| formula | symmetry | system | functional | remark | result | lab value |
|---|---|---|---|---|---|---|
| MnPdCu<sub>4</sub> | No. 216 | Re<sub>Mn</sub>, 1 of 4 replaced | hybrid DFT (HSE06) | - | electronic density of states near the Fermi level (within about 0.4 eV) 0.323 states/eV per atom; spin polarization near E<sub>F</sub> -7.61 %; total spin magnetic moment of the cell 15.4 μ_B; largest on-site spin moment 4.505 μ_B | - |
| MnIn<sub>2</sub>S<sub>2</sub>Se<sub>2</sub> | No. 8 | Bi<sub>Mn</sub>, 1 of 4 replaced | DFT-LDA | doubtful: it includes the strain energy of another functional's geometry | substitution energy 1.3 eV | - |
| Ti<sub>4</sub>SnC<sub>2</sub>P | No. 187 | (11-20) surface, 6.3-Å-thick slab | DFT-LDA | - | WF 3.9 eV | - |
| Rh<sub>4</sub>InSe<sub>8</sub> | No. 216 | - | MACE-MPA-0 (machine-learned potential) | - | ΔH<sub>f</sub> -0.4 eV atom⁻¹ | - |
| ordered Cd<sub>0.25</sub>Zn<sub>0.75</sub>Se | No. 38 | Te<sub>Se</sub> (next to 2 Cd and 2 Zn), 1 of 16 replaced | DD-r2SCANH | - | theoretical maximum bandgap in the neighbourhood of the Fermi energy 2.154 eV; theoretical electronic gap between occupied and empty levels 2.154 eV | Cd0.25Zn0.75Se (alloy, F-43m): band gap = 2.46 eV (film, 15 K, photoluminescence) |
| La<sub>3</sub>Pd<sub>3</sub>Ge | - | (010) surface slab, thickness t ≈ 9 Å (ordered-cell indices) | DFT (PBEsol) | - | theoretical electronic band gap 0.0 eV | - |
| K<sub>3</sub>ZrNb<sub>2</sub>O<sub>9</sub> | No. 164 | neutral Zr<sub>i</sub>, vs. pure elements, 30 atoms/cell | DFT (PBEsol) | - | defect formation enthalpy ΔH<sub>f</sub> -3.1 eV | - |
| Al8As7Sb | Cm | In substituting for Al (site 5 of 8), 1 in 16 | DD-RSH-CAM | - | theoretical maximum bandgap in the neighbourhood of the Fermi energy 1.729 eV; theoretical electronic gap between occupied and empty levels 1.729 eV | - |
| AuAl<sub>7</sub> | No. 225 | Ge<sub>Al</sub> (next to 12 Al), 1 of 56 replaced | HSE12s+SOC | doubtful | electronic density of states near the Fermi level (within about 0.4 eV) 0.308 states/eV per atom | - |
| Sr4SiGe3 | Pmm2 | As substituting for Ge (site 3 of 3), 1 in 12 | hybrid DFT (HSE06) | - | substitution energy -0.4 eV | - |
| InGa<sub>6</sub>P<sub>3</sub>Sb<sub>4</sub> | No. 8 | neutral Sb<sub>Ga</sub> (site 1 of 6), vs. pure elements, 42 atoms/cell | r2SCAN+SOC | doubtful: it includes the strain energy of another functional's geometry | defect formation enthalpy ΔH<sub>f</sub> 1.7 eV | - |
| Zr<sub>8</sub>C<sub>3</sub>N<sub>2</sub> | No. 12 | - | DFT (r2SCAN) | - | electronic density of states near the Fermi level (within about 0.4 eV) 0.392 states/eV per atom | - |
| Ag7Cu3 | P4/mmm | - | DFT (PBEsol) | - | average volume per atom 15 Å^3/atom | - |
| ScZrIn | No. 107 | (1 0 0) surface, 6.6-Å-thick slab | DFT (PBEsol) | - | surface energy γ 1.5 J/m2 | - |
| Mn<sub>2</sub>CoAl<sub>2</sub>B<sub>2</sub> | No. 65 | (1 0 0) surface, 7.1-Å-thick slab | hybrid DFT (HSE06) | - | WF 4.2 eV | - |
| Si<sub>4</sub>As<sub>3</sub>NO<sub>2</sub> | No. 1 | - | hybrid DFT (HSE06) | - | avg. distance from As to its 3 NNs 2.338 Å | - |
| Pd<sub>3</sub>Te | - | (110) surface slab, ~14 Å thick, outermost Pd replaced by Zr | HSEsol | doubtful: the cells may differ in a second way, such as a distortion that only some of them made, so their differences needn't come from the stated change | electronic density of states near the Fermi level (within about 0.2 eV) 0.373 states/eV per atom | - |
| Zr<sub>4</sub>Nb<sub>2</sub>C<sub>3</sub>N<sub>3</sub> | No. 12 | neutral V<sub>Nb</sub>, 36-atom supercell | DFT (PBEsol) | - | electronic density of states near the Fermi level (within about 0.4 eV) 0.227 states/eV per atom | - |
| Zn2HgCdTe4 | R3m | B at the Zn position (site 2 of 2), 1 of 8 replaced | DFT (r2SCAN) | - | substitution energy 3.8 eV | - |
| Bi<sub>3</sub>InTe<sub>6</sub> | No. 8 | Sb<sub>Bi</sub> (site 3 of 3), 1 of 9 replaced | rVV10 | - | substitution energy 0.3 eV | - |
| stibnite Sb2S3 | Pnma | Se substituting for S (2-fold site), 1 in 24 | HSE06+D3 | - | cell length a 11.59 Å; lattice constant b 3.819 Å; lattice constant c 11.26 Å; average distance from the impurity site to the 2 nearest atoms 2.649 Å; relative change in mean atomic volume 0.771 % | - |
| Sc<sub>4</sub>Pt<sub>2</sub>PdAg | No. 166 | neutral Sc<sub>Pt</sub>, vs. pure elements, 32 atoms/cell | DFT (r2SCAN) | - | defect formation enthalpy ΔH<sub>f</sub> 3.5 eV | - |
| LiTlCl<sub>4</sub> | No. 12 | neutral V<sub>Cl</sub> (next to 2 Li and 1 Tl), 36-atom supercell | r2SCAN+D3(BJ) | doubtful: the moment doesn't fit the electron count, so bands are partly filled on this k-mesh | total spin magnetic moment of the cell 0.500 μ_B; largest on-site spin moment 0.136 μ_B | - |
| chalcopyrite CuAlSe<sub>2</sub> | - | - | hybrid DFT (HSE06) | - | average volume per atom 22 Å^3/atom | volume = 21.54 Å³/atom (diffraction) |
| Ca3MnGa3Ge2 | P-62m | - | HISS | - | electronic density of states near the Fermi level (within about 0.2 eV) 0.235 states/eV per atom; spin polarization near E<sub>F</sub> -33.91 %; largest on-site spin moment 4.435 μ_B | - |
| CuCoGaO4 | Imma | Ni substituting for Co, 1 in 4 | DFT (PBEsol) | not the ground state; doubtful | substitution energy 0.6 eV | - |
| GeSb<sub>2</sub>Te<sub>4</sub> | No. 166 | - | DFT (PBEsol) | - | cell length a 4.252 Å; lattice constant c 38.72 Å | a = 4.25, c = 41 Å (trigonal) |
| TiRu<sub>2</sub>Ni<sub>2</sub>Al<sub>3</sub> | No. 38 | Co<sub>Ru</sub>, 25% Co substitution | DFT (PBEsol) | - | electronic density of states near the Fermi level (within about 0.4 eV) 0.490 states/eV per atom | - |
| Fe<sub>2</sub>Pd<sub>8</sub>Au | No. 12 | (0 0 1) surface, 11.8-Å-thick slab | HSE12 | - | WF 4.6 eV | - |
| Pd<sub>8</sub>Zn<sub>2</sub>Sb | No. 12 | (1 1 0) surface, 3.9-Å-thick slab | r2SCAN+SOC | doubtful: it includes the strain energy of another functional's geometry | surface energy γ 1.6 J/m2 | - |
| FePt<sub>3</sub>Ga | No. 15 | - | DFT (r2SCAN) | - | average volume per atom 15 Å^3/atom | - |
| WCrB2 | I41md | (100) surface, 7.5 Å film | DFT (PBEsol) | - | average nearest-neighbour interatomic distance 1.992 Å; extent of the slab's atomic coordinates along the surface normal 6.033 Å; minimum distance between any two atoms 1.744 Å | - |